First-principles data

A 2D sheet of InSbSeTe₂ was studied in DFT (LDA), where its calculated E_gap equals 0.50 eV. Within MS2, ordered PbSn₀.₅Ge₀.₅F₄ (P4mm) is found to have an electron band mass of 1.12 m_e. Ga₃V₃N₈ (Pm) was studied in DFT-PBEsol, where its mean atomic volume equals 12.4 Å³/atom. Within DFT-PBE, B2 TiCu (Pm-3m) (started as P4/mmm) is found to have a net magnetization of 0.47 Bohr magnetons per atom. HgZnSe2 (P3m1) (-0.5% biaxial strain in the (0001) plane) was studied in DFT (r2SCAN), where its cell length a equals 4.148 Å, its unit-cell edge length c equals 27.80 Å, its ρ_calc equals 6.796 g/cc, its mean nearest-neighbour distance equals 2.518 Å, its shortest Zn nearest-neighbour distance equals 2.436 Å and its longest Zn–neighbour distance in the first coordination sphere equals 2.512 Å. Experiment gives unstrained Mg2Pb (Fm-3m) a volume of 26.38 Å³/atom (293 K, diffraction). Within r2SCAN+D3(BJ), antifluorite Mg₂Pb (-1% strain applied along the [110] axis) is found to have a mean atomic volume of 26.1 Å³/atom. Within DFT-PBE, WTiS₃Se (P3m1) (remark: doubtful: it includes the strain energy of another functional's geometry) is found to have a formation energy of -0.85 eV atom⁻¹. InGa₂PSb₂ (I-4m2) was studied in PET-MAD-S 1.6 (machine-learned potential), where its bulk modulus equals 52 GPa. Zr2NO (R-3m) was studied in DFT (r2SCAN), where its electronic density of states near the Fermi level (within about 0.2 eV) equals 0.366 states/eV per atom and its mean carrier speed at the Fermi energy equals 7.386 10⁵ m/s. Ru₂IrNi (P2/m) (pressurized to 20 GPa) was studied in LAK, where its calculated E_gap equals 0.00 eV. Within DFT-PBE, TbIrSi₂ (Immm) is found to have a formation energy of -0.93 eV atom⁻¹. Within MACE-MPA-0 (machine-learned potential), MnMoN₂ (P-6m2) (remark: not the ground state) is found to have a formation energy of -0.34 eV atom⁻¹. Experimentally, HfSe2 (P-3m1) has a = 3.733, c = 6.146 Å (C6) and a density of 7.46 g/cm³. Within PBE+D3(BJ), 1T-HfSe₂ is found to have a cell length a of 3.713 Å, a unit-cell edge length c of 6.081 Å, a ρ_calc of 7.694 g/cc, a mean nearest-neighbour distance of 2.666 Å and a minimum nearest-neighbour distance for Hf of 2.666 Å. cubic SrZrO₃ was studied in PBE0, where its calculated smallest valence-to-conduction band gap at the same k-point equals 6.049 eV. Within rVV10, ordered Sn₀.₇₅Ge₀.₂₅O (Cm) (pressurized to 3 GPa) is found to have a mean atomic volume of 16.4 Å³/atom. CrMnS₂ (P4/mmm) was studied in DFT (LDA) (remark: doubtful), where its mean atomic volume equals 13.9 Å³/atom. InBSb2 (P-4m2) (+2% biaxial strain in the (001) plane, other dimensions held) was studied in DFT-PBEsol, where its electronic density of states near the Fermi level (within about 0.2 eV) equals 0.144 states/eV per atom. Within SevenNet-l3i5 (machine-learned potential), Ti4NbN5 (C2/m) (+1% biaxial strain in the (010) plane) is found to have a mean atomic volume of 10.0 Å³/atom. TaMoN₂ (P-6) was studied in DFT-PBE, where its electronic density of states near the Fermi level (within about 0.4 eV) equals 0.522 states/eV per atom. CdZn₅SeTe₅ (P3m1) was studied in DFT-PBEsol, where its electron band mass equals 0.09 m_e. In the lab, SrTiO3 (Pm-3m) shows a highest zone-centre phonon of 546 cm⁻¹ (cubic perovskite, earlier experimental reports). cubic SrTiO₃ (Pm-3m) was studied in MACE-MPA-0+D3(BJ) (machine-learned potential) (remark: without LO-TO splitting), where its highest optical phonon frequency at Γ equals 520 cm⁻¹. Na₂CdSnO₄ (P-6m2) was studied in MACE-MPA-0 (machine-learned potential), where its frequency of the lowest Γ-point optical mode (negative values denote imaginary frequencies) equals 57.77 cm⁻¹. Within DFT-PBE, NaFeF₃ (Cmcm) (spin polarisation off) is found to have a total energy with respect to the ferromagnetically initialised solution of 1340 meV per Fe atom. HfSnO₄ (P2₁/m) was studied in r2SCAN+rVV10, where its electron band mass equals 0.43 m_e. TiPtSi (F222) was studied in revPBE, where its formation energy equals -0.58 eV atom⁻¹. 2H-SiC (strained +2.25% in shear between [1-100] and [0001]) was studied in DFT-PBEsol, where its mean nearest-neighbour distance equals 1.879 Å, its shortest Si nearest-neighbour distance equals 1.878 Å and its longest Si–neighbour distance in the first coordination sphere equals 1.898 Å. Within PET-OMat-S (machine-learned potential), Mg3ZnS4 (C2/m) (+1.2% biaxial strain in the (010) plane) is found to have a mean atomic volume of 17.9 Å³/atom. In the lab, unstrained NaMo3Se3 (P63/m) shows c = 4.49 Å. NaMo₃Se₃ (P6₃/m) (-0.5% (11-20) biaxial strain) was studied in DFT-PBE, where its unit-cell edge length c equals 4.487 Å, its ρ_calc equals 6.005 g/cc, its mean nearest-neighbour distance equals 2.725 Å, its shortest Na nearest-neighbour distance equals 3.262 Å, its longest Na–neighbour distance in the first coordination sphere equals 3.669 Å and its ε_⊥ (normal to the (11-20) plane) equals 0.485 %. ScLu₂AlO₆ (R3) was studied in SevenNet-0 (machine-learned potential), where its bulk modulus equals 160 GPa. NdIr₃B₂ (P6/mmm) was studied in DFT-PBEsol, where its net magnetization equals 0.56 Bohr magnetons per atom. In experiments on GaLuO3 (phase not stated), the density is 8.8 g/cm³. GaLuO₃ (Cm) was studied in DFT-PBE (remark: doubtful: the cells may differ in a second way, such as a distortion that only some of them made, so their differences needn't come from the stated change), where its ρ_calc equals 8.358 g/cc, its mean nearest-neighbour distance equals 2.033 Å, its cell length a equals 12.78 Å, its lattice parameter b equals 3.046 Å, its unit-cell edge length c equals 6.155 Å and its lattice parameter β (conventional cell) equals 103.8 °. YAl₃Ga₂N₆ (P3m1) was studied in DFT (r2SCAN), where its formation energy equals -0.95 eV atom⁻¹.